## Sn₆PbSi₃ (tin lead silicide) [Cm]
r²SCAN results
ρ: 5.442 g/cm^3
mean NN distance: 2.593 Å
a: 22.85 Å
b lattice parameter: 4.427 Å
unit cell dimension c: 6.285 Å
∠(a, c) of the conventional cell: 105.6 deg

## RbCdSb (rubidium cadmium antimonide) [P4/nmm]
PBEsol results
ρ: 5.337 g/cm^3
mean NN distance: 3.180 Å
a: 4.836 Å
unit cell dimension c: 8.505 Å
mean bond length between the Rb site and its 9 nearest neighbours: 3.727 Å
measured: a = 4.823 Å (single crystal, 100 K, single-crystal X-ray diffraction)

## GeH₄ [Cmcm]
PBEsol results
ρ: 3.219 g/cm^3
mean NN distance: 1.069 Å
a: 3.873 Å
b lattice parameter: 9.825 Å
unit cell dimension c: 4.156 Å
mean bond length between the Ge site and its 3 nearest neighbours: 2.269 Å

## rock-salt SrS, +2.4% (110) biaxial strain
PBE results
ρ: 3.453 g/cm^3
mean NN distance: 3.046 Å
shortest S–neighbor distance in the first coordination shell: 3.046 Å
maximum first-shell bond length around sulfur: 3.104 Å
relative change in the (110) interplanar spacing: -1.418 %
measured: unstrained SrS (Fm-3m): density 3.643 g/cm³

## magnetite (Fe₃O₄) [Fd-3m], -1.6% (001) biaxial strain
PBEsol results
ρ: 5.498 g/cm^3
mean NN distance: 1.896 Å
shortest O–neighbor distance in the first coordination shell: 1.849 Å
maximum first-shell bond length around oxygen: 2.050 Å
relative change in the (001) interplanar spacing: 1.941 %
measured: unstrained Fe3O4 (inverse spinel, Fd-3m): density 5.2 g/cm³

## KMoAsCl₂ [P-6m2]
PBE results
ρ: 3.383 g/cm^3
mean NN distance: 2.604 Å
a: 4.269 Å
unit cell dimension c: 8.735 Å
mean bond length between the Mo site and its 5 nearest neighbours: 2.478 Å

## SiC [P63/mmc]
PBE results
ρ: 3.925 g/cm^3
mean NN distance: 2.039 Å
a: 2.871 Å
unit cell dimension c: 4.752 Å
minimum pair distance r_min around Si sites: 2.039 Å
measured: SiC (4H, P63mc): density 3.2 g/cm³

## NbVTi2Si4 [Pmmm]
r²SCAN results
ρ: 5.086 g/cm^3
mean NN distance: 2.546 Å
a: 3.503 Å
b lattice parameter: 4.373 Å
unit cell dimension c: 7.501 Å
mean bond length between the V site and its 12 nearest neighbours: 2.723 Å

## HgMnSSe [R3m]
PBEsol results
ρ: 7.558 g/cm^3
mean NN distance: 2.567 Å
a: 3.268 Å
unit cell dimension c: 26.12 Å
mean bond length between the Hg site and its 6 nearest neighbours: 3.268 Å

## CdHg₂S₃ (cadmium mercury sulfide) [Cm]
PBEsol results
ρ: 6.676 g/cm^3
mean NN distance: 2.534 Å
a: 7.190 Å
b lattice parameter: 12.45 Å
unit cell dimension c: 7.187 Å
∠(a, c) of the conventional cell: 109.5 deg

## Ba₂ZrRuO₆ (barium zirconium ruthenium oxide) [P4/mmm]
PBEsol results
remark: not the ground state
ρ: 6.811 g/cm^3
mean NN distance: 2.189 Å
a: 4.095 Å
unit cell dimension c: 8.184 Å
mean bond length between the Ru site and its 6 nearest neighbours: 2.028 Å

## Ga₂NP [P-6m2]
rVV10 results
ρ: 4.042 g/cm^3
mean NN distance: 2.124 Å
a: 3.680 Å
mean bond length between the Ga site and its 3 nearest neighbours: 2.124 Å

## HfSiC₂ [Cm]
PBEsol results
ρ: 7.419 g/cm^3
mean NN distance: 1.972 Å
a: 14.64 Å
b lattice parameter: 3.276 Å
unit cell dimension c: 6.628 Å
∠(a, c) of the conventional cell: 103.1 deg

## α-BeCl₂ [Ibam]
PBE+D3(BJ) results
ρ: 2.002 g/cm^3
mean NN distance: 2.026 Å
unit cell dimension c: 5.188 Å
mean bond length between the Cl site and its 2 nearest neighbours: 2.026 Å
measured: density 1.89 g/cm³ (α' (metastable, orthorhombic body-centred, SiS2 type), X-ray), a = 5.285, b = 9.807, c = 5.227 Å (diffraction, on the paper's own axes)

## NaCuH₂O₂ [C2]
PBEsol results
ρ: 3.052 g/cm^3
mean NN distance: 1.348 Å
a: 6.826 Å
unit cell dimension c: 3.460 Å
∠(a, c) of the conventional cell: 106.2 deg
mean bond length between the Na site and its 12 nearest neighbours: 2.592 Å

## Sr₂SnTiO₆ (strontium tin titanium oxide) [P4/mmm]
PBEsol results
ρ: 5.774 g/cm^3
mean NN distance: 2.120 Å
a: 3.984 Å
unit cell dimension c: 7.933 Å
mean bond length between the Sn site and its 6 nearest neighbours: 2.013 Å